Compound	Space group	System	Method	Remark	Result	experiment
WNbS₂Se₂	P6̄m2	-	PBE+D3(BJ)	-	lattice constant a 3.274 Å; lattice constant c 12.40 Å	-
Sc₂InN₃	Immm	(001) face, 14.4 Å thick	LDA	-	calculated smallest direct gap 0.281 eV	-
YIn₃O₆	Pc	-	r2SCAN+D3(BJ)	-	volume 13 Å³/atom	-
wurtzite gallium phosphide	P6₃mc	-	r²SCAN	-	mean electronic relative permittivity 9.339; long-wavelength refractive index (mean over directions) 3.056	GaP (F-43m): electronic permittivity 9.1 (300 K); GaP (zincblende, F-43m): refractive index 3.452 (300 K)
HfTi₃N₄	C2/m	O on the N site (ON) (next to 2 Hf and 4 Ti), 12.5% O-doped	r²SCAN	-	density of states within about 0.4 eV of the Fermi level 0.369 states/eV per atom	-
TiMoP₂	Imm2	(010) face, 9.8 Å thick	LDA	-	calculated band gap 0.0 eV	-
CoRu	R3̄m	(112̄0) face, 6.4 Å thick	LDA	doubtful: it includes the strain energy of another functional's geometry	surface energy 3.4 J/m2	-
Y₂InN₃	Pmmm	-	LDA	doubtful: it includes the strain energy of another functional's geometry	formation energy -1.4 eV/atom	-
ZrTi₅N₆	C2/m	(100) face, 12.8 Å thick	GGA-PBEsol	-	surface energy 1.7 J/m2	-
Ba₂ZrSnO₆	Fm3̄m	neutral Zr monovacancy (VZr), supercell of 40 atoms	GGA-PBEsol	doubtful: the moment doesn't fit the electron count, so bands are partly filled on this k-mesh	calculated widest gap near the Fermi level 4.035 eV; calculated gap between filled and empty levels 0.000 eV	undoped BaZr0.5Sn0.5O3 (alloy, Pm-3m): band gap 4.2 eV (UV-vis diffuse reflectance at room temperature)
KLaTi₂O₆	I4̄2m	(100) face, 11.1 Å thick	GGA-PBE	-	electron affinity 3.6 eV	-
FeNi₂	I4/mmm	Cr on the Fe site (CrFe), site fraction 1/9	GGA-PBE	doubtful	lattice constant a 2.505 Å; lattice constant c 10.66 Å; mean distance from the doped site to its 12 nearest neighbours 2.505 Å; change in volume per atom -0.330 %	-